tetragonal La-Zn-Al compound LaZn3Al (I4mm, tetragonal), uniaxial [110] strain of -1.6%
functional: WC
electronic density of states near the Fermi level (within about 0.2 eV): 0.452 states/eV per atom
strain energy E_s: 1.573 meV/atom
σ_uniaxial (tensile > 0): -1.770 GPa

Bi2RuAlO6 (R-3), +1.5% biaxial strain in the (0001) plane, other dimensions held
functional: revTPSS
electronic density of states near the Fermi level (within about 0.2 eV): 0.434 states/eV per atom
spin polarization ratio near the Fermi energy: -96.99 %
highest spin moment of any atom: 0.731 μB

SrRuO3 (I4/mcm), at 3 GPa
functional: LDA
electronic density of states near the Fermi level (within about 0.2 eV): 0.737 states/eV per atom
spin polarization ratio near the Fermi energy: -10.62 %
highest spin moment of any atom: 0.826 μB
observed: SrRuO3 (Pnma) at ambient pressure: ordered moment = 1.4 μB (for Ru, neutron powder diffraction)

orthorhombic Cu-In-Sn compound Cu2InSn (Pmc21, orthorhombic)
functional: PBEsol
remark: doubtful
electronic density of states near the Fermi level (within about 0.2 eV): 0.348 states/eV per atom

monoclinic Ru-Ag-Cu compound Ru6AgCu (C2/m, monoclinic), in the unit cell of Co6AgCu
functional: PBEsol
electronic density of states near the Fermi level (within about 0.2 eV): 1.070 states/eV per atom

Mg2PtPd3 (Cmmm), +0.75% biaxial strain in the (001) plane
functional: HSE06
electronic density of states near the Fermi level (within about 0.2 eV): 0.283 states/eV per atom
strain energy E_s: 0.276 meV/atom
mean in-plane stress (negative in compression): 0.520 GPa

orthorhombic Ta-Au compound TaAu2 (Immm, orthorhombic)
functional: BLYP
electronic density of states near the Fermi level (within about 0.2 eV): 0.431 states/eV per atom
mean carrier speed at the Fermi energy: 4.688 10⁵ m/s

tetragonal Pt-Ni-Cu-Al compound PtNi2Cu2Al5 (P4mm, tetragonal)
functional: MS1
electronic density of states near the Fermi level (within about 0.2 eV): 0.306 states/eV per atom

GeSe (P63/mmc), +2.4% biaxial strain in the (10-10) plane, other dimensions held
functional: HSE06
electronic density of states near the Fermi level (within about 0.2 eV): 0.036 states/eV per atom
strain energy E_s: 11.19 meV/atom
mean in-plane stress (negative in compression): 3.167 GPa

cubic Ag (Pm-3n, cubic)
functional: r2SCAN
electronic density of states near the Fermi level (within about 0.2 eV): 0.265 states/eV per atom

monoclinic BaIn4Sb2 (barium indium antimonide) (C2/m, monoclinic), [001], [010] shear strain component = +2.25%
functional: mBEEF
electronic density of states near the Fermi level (within about 0.2 eV): 0.282 states/eV per atom

orthorhombic Co-Pd compound CoPd3 (Cmmm, orthorhombic)
functional: LDA
electronic density of states near the Fermi level (within about 0.2 eV): 1.407 states/eV per atom
mean carrier speed at the Fermi energy: 2.559 10⁵ m/s
spin polarization ratio near the Fermi energy: -64.17 %
highest spin moment of any atom: 2.087 μB
observed: CoPd3 (phase not stated): ordered moment = 2 μB (for Co, neutron diffraction)

BaZnCd6 (P4/mmm)
functional: PBEsol
electronic density of states near the Fermi level (within about 0.2 eV): 0.463 states/eV per atom
Hill-averaged shear modulus G_H: 14.96 GPa
VRH Young's modulus: 40.57 GPa
second-order elastic constant C11: 68.67 GPa
second-order elastic constant C12: 27.25 GPa
second-order elastic constant C13: 39.16 GPa

Ti4AuAsP2 (P-6m2)
functional: revTPSS
electronic density of states near the Fermi level (within about 0.2 eV): 0.816 states/eV per atom

cubic Tb-Ru-Au compound TbRu4Au (F-43m, cubic)
functional: PBEsol
electronic density of states near the Fermi level (within about 0.2 eV): 2.338 states/eV per atom
spin polarization ratio near the Fermi energy: -30.19 %
highest spin moment of any atom: 5.934 μB

monoclinic Sc2Mn2Ga2C (scandium manganese gallium carbide) (C2/m, monoclinic), under 20 GPa pressure
functional: r2SCAN-L
electronic density of states near the Fermi level (within about 0.2 eV): 0.483 states/eV per atom